{"compound": "Al2SiO5", "space_group": "C2/c", "experiment": "Al2SiO5 (sillimanite, Pnma): formation enthalpy -2587.8 kJ/mol (298 K)", "method": "r2SCAN", "E_form [eV atom⁻¹]": -3.05}
{"compound": "PbFCl-type samarium oxide chloride", "experiment": "formation enthalpy -994.9 kJ/mol (powder, average of published experimental values)", "method": "r2SCAN", "E_form [eV atom⁻¹]": -3.43}
{"compound": "Pd2PtAs", "space_group": "Pnma", "method": "r2SCAN", "E_form [eV atom⁻¹]": -0.26}
{"compound": "Nb2SrSe4", "space_group": "P2_1/m", "method": "r2SCAN+rVV10", "E_form [eV atom⁻¹]": -1.34}
{"compound": "InMg2LiTe4", "space_group": "Pmn2_1", "method": "r2SCAN+rVV10", "E_form [eV atom⁻¹]": -0.88}
{"compound": "BiSbF7", "space_group": "P1", "method": "HSE06", "E_form [eV atom⁻¹]": -2.41}
{"compound": "Sr2Ge5N8", "space_group": "Cc", "method": "PBEsol", "E_form [eV atom⁻¹]": -0.48}
{"compound": "B6O3N4", "space_group": "P6_3/m", "method": "r2SCAN", "E_form [eV atom⁻¹]": -1.79}